Calculated properties

Task: estimate the DFT-PBE result for a Fe substitutional on Co in Ta₂Co (I4/mcm, No. 140) (doped with 25% iron and biaxially strained by -1% in the (001) plane).
Answer: DOS near E_F (about ±0.4 eV) 0.982 states/eV per atom

Q: What does PET-OMat-S (machine-learned potential) give for ordered InP₀.₂As₀.₈ (R3m, No. 160)?
A: The ΔH_f is -0.23 eV atom⁻¹.

Q: What does DFT-HSE06 give for the (11-20) facet of H₂Cd₂O₂BrCl (P3m1, No. 156) (9.2 Å thick)?
A: The valence band maximum below the vacuum level is 7.60 eV.

Q: What does PBE+D3(BJ) give for BiSbSeTe₂ (R3m, No. 160)?
A: The ΔH_f is -0.21 eV atom⁻¹.

Task: estimate the DFT-r2SCAN result for ordered Hg₀.₂₅Zn₀.₇₅Se (Cm, No. 8).
Answer: atomic volume 24.4 Å^3/atom

Q: What does PET-OMat-S (machine-learned potential) give for Ni₃PtAs₈ (R-3, No. 148)?
A: The atomic volume is 16.8 Å^3/atom.

Q: What does EAM (force field) give for the (111) surface of Ag3Pd (Pm-3m) (7.1 Å film)?
A: The specific surface energy is 1.03 J/m².

Experimentally, BaCoF4 (Cmc21) has an ordered moment of 3.4 μB (for Co, 4.7 K).
Task: estimate the DFT-PBE result for BaCoF₄ (Cmc2₁, No. 36).
Answer: largest local magnetic moment (spin contribution) 2.698 μB

Experimentally, GaSe (R3m) has a band gap of 2.3 eV (film, doped, 3 layers, 77 K, Scanning tunnelling spectroscopy).
Task: estimate the HSE06@PBE result for a two-dimensional structure of γ-GaSe (3-layer).
Answer: calculated bandgap 2.12 eV

Task: estimate the DFT-r2SCAN result for the (100) facet of Cu₃Al (Pmmn, No. 59) (4.2 Å thick).
Answer: nearest-neighbor distance averaged over all atoms 2.550 Å, film thickness (nucleus to nucleus) 2.161 Å and closest atom–atom distance 2.545 Å

Q: What does DFT-r2SCAN give for the (110) surface of MoGeSi (C2/m) (9.0 Å film)?
A: The vacuum work function is 4.98 eV.

Task: estimate the DFT-PBEsol result for neutral N on the C site in Ti₃CN₂ (Immm, No. 71) (supercell size: 30 atoms).
Answer: DOS near E_F (about ±0.4 eV) 0.349 states/eV per atom

Q: What does PET-MAD-S 1.6 (machine-learned potential) give for ordered Au₂PbP₁.₅Sb₀.₅ (Cm, No. 8)?
A: The ΔH_f is -0.06 eV atom⁻¹.

Task: estimate the DFT-r2SCAN result for the (100) facet of Hg₃SeTe₂ (I-4m2, No. 119) (6.8 Å thick).
Answer: valence band maximum below the vacuum level 5.16 eV

Task: estimate the RPBE result for N substituting for C (next to 1 Si and 3 Sn) in SnSi2C3 (P3m1) (1 in 12).
Answer: calculated maximum gap around the Fermi energy 0.668 eV and calculated occupied-unoccupied gap 0.000 eV

Q: What does rev-vdW-DF2 give for a two-dimensional structure of ZrSnS₄ (P2/m, No. 10) (2-layer)?
A: The calculated bandgap is 0.18 eV.

Task: estimate the DFT-PBEsol result for a neutral missing Te atom in ordered MnTe₀.₅Se₀.₅ (R-3m, No. 166) (supercell size: 28 atoms).
Answer: net spin magnetization integrated over the cell 0.002 μB and largest local magnetic moment (spin contribution) 3.830 μB

Task: estimate the DFT-PBEsol result for the (010) facet of Ga₂AlAs₃ (Cm, No. 8) (6.0 Å thick).
Answer: electron affinity χ 4.91 eV

Task: estimate the LAK result for a Pb substitutional on Bi in NiAs-type NiBi (1 in every 16 substituted).
Answer: DOS near E_F (about ±0.4 eV) 0.568 states/eV per atom

As measured, bulk Al (Fm-3m) has a band gap of 0 eV (a metal, no gap).
Task: estimate the WC result for the (001) facet of Al (Fm-3m, No. 225) (10.0 Å thick).
Answer: calculated bandgap 0.00 eV

Q: What does MS2 give for a neutral missing B atom in a sheet of BN (supercell size: 32 atoms)?
A: The valence band maximum below the vacuum level is 5.91 eV.

Task: estimate the PET-OMat-S (machine-learned potential) result for an In substitutional on Sn in dolomite-type SrB₂SnO₆ (1 in every 4 substituted).
Answer: substitution energy E_sub 1.49 eV

Q: What does DFT-PBE give for an As substitutional on Te (site 2 of 3) in Pb₆SeTe₅ (P-1, No. 2) (1 in every 10 substituted)?
A: The lattice parameter a is 4.546 Å, the cell length b is 7.865 Å, the c is 12.13 Å, the average bond length at the dopant site (6 nearest neighbors) is 3.051 Å and the change in average atomic volume is -2.354 %.

Q: What does DFT-PBEsol give for an O substitutional on N (next to 2 Ti and 4 Zr) in ordered Zr₀.₅Ti₀.₅N (P2/m, No. 10) (1 in every 16 substituted)?
A: The substitution energy E_sub is -1.57 eV.